## Zr-Ag-Al compound ZrAgAl (P-6m2, #187)
HSE results
θD^el: 385.7 K

## Sc4Pt4BiSb3 (scandium platinum bismuth antimonide) (P-43m, #215)
r2SCANh results
computed VBM–CBM gap: 0.97 eV

## La-Ir-Sn compound LaIrSn3 (I4mm, #107)
PET-OMAD-S (machine-learned potential) results
remark: without LO-TO splitting
maximum zone-center phonon frequency (no LO-TO splitting): 223 cm-1

## Hf4Si2CN (P-3m1, #164)
optB86b-vdW results
average volume per atom: 15.1 Å³ per atom

## RhPdO2 (rhodium palladium oxide) (R-3m, #166)
r²SCAN results
mean density of states in a window of roughly ±0.2 eV centred on EF: 0.145 states/eV per atom
free-carrier plasma energy in the ab plane: 4.138 eV
free-carrier plasma energy in the c direction: 0.239 eV
orientation-averaged ρλ product: 25.94 10⁻¹⁶ Ω m²
product of resistivity and electron mean free path in the ab plane: 17.32 10⁻¹⁶ Ω m²
Fermi-surface average of vF: 5.758 10⁵ m/s

## Y6In2GaP3 (yttrium indium gallium phosphide) (C2/m, #12), under biaxial strain of +1% in the (010) plane, other dimensions fixed
r²SCAN results
average nearest-neighbour interatomic distance: 2.889 Å
min. Y–1NN distance: 2.778 Å
maximum distance from Y to its first-shell neighbors: 3.225 Å

## Sn2As2STe4 (P-3m1, #164), at the lattice parameters of Sn2Sb2STe4
HSE results
computed smallest valence-to-conduction band gap at the same k-point: 0.671 eV

## AlBN2 (P-4m2, #115)
LDA results
computed smallest valence-to-conduction band gap at the same k-point: 3.078 eV

## ordered Ca2Ta0.5Nb0.5N3 (C2, #5)
SevenNet-l3i5 (machine-learned potential) results
average volume per atom: 13.3 Å³ per atom

## YBS3 (C2/m, #12)
GGA-PBEsol results
computed smallest valence-to-conduction band gap at the same k-point: 1.522 eV

## PdPtH6 (palladium platinum hydride) (R-3, #148), (10-10) in-plane biaxial strain of +1.6%
r2SCAN+SOC results
computed VBM–CBM gap: 0.00 eV

## CaVB4 (calcium vanadium boride) (P6/mmm, #191), at the lattice parameters of CaNbB4
GGA-PBEsol results
electrical resistivity at 300 K: 25.4 μΩ·cm

## Sr3MgGe2 (Pn-3m)
r²SCAN results
formation energy from the elements: -0.46 eV per atom

## AsOF (Pna21, #33), ε_[001] = +2%, uniaxial
HSE06+D3(BJ) results
average volume per atom: 17.3 Å³ per atom

## In2MnMgF6 (indium manganese magnesium fluoride) (Fm-3m, #225)
MACE-MPA-0 (machine-learned potential) results
bulk modulus B: 64 GPa

## CuPt-ordered Ga0.5Al0.5As
r²SCAN results
average volume per atom: 22.8 Å³ per atom

## La2TlTe (lanthanum thallium telluride) (Cmcm, #63)
LDA results
remark: doubtful: it includes the strain energy of another functional's geometry
formation energy from the elements: -1.01 eV per atom

## Ni2GeO6 (C2/m)
PBEsol+DMFT results
maximum long-time d-shell magnetic moment in the paramagnetic phase: 0.048 μ_B
largest equal-time local magnetic moment of any d shell: 1.189 μ_B

## Ta-Pt compound Ta5Pt (Cmmm, #65)
r²SCAN results
formation energy from the elements: -0.25 eV per atom

## Fr2ZnF5 (P4/mmm), -2% uniaxial strain along [110]
PET-MAD-S 1.6 (machine-learned potential) results
lowest ω_opt(Γ) (< 0 if imaginary): 39.52 cm-1

## weberite-type La3TaO7 (Cmcm), -0.5% uniaxial strain along [100]
r²SCAN results
maximum distance from Ta to its first-shell neighbors: 2.004 Å
average transverse strain: 0.198 %

## ordered Sn2.5Ge0.5Si2C (Cm, #8), (001) in-plane biaxial strain of -2%
r²SCAN results
remark: without LO-TO splitting
maximum zone-center phonon frequency (no LO-TO splitting): 811 cm-1

## lead dioxide (C2/m, #12), ε_[010] = +2%, uniaxial
r²SCAN results
average volume per atom: 14.7 Å³ per atom
measured: unstrained PbO2 (P42/mnm): volume 13.88 Å³/atom (diffraction)

## AlB4N5 (R3m, #160), pressurized to 15 GPa
GGA-PBEsol results
lowest ω_opt(Γ) (< 0 if imaginary): 168.2 cm-1
average κL at 300 K: 261.4 W/m-K
phonon thermal conductivity perpendicular to the c-axis at 300 K: 345.8 W/m-K
directionally averaged lattice thermal conductivity at 300 K without isotope scattering: 324.1 W/m-K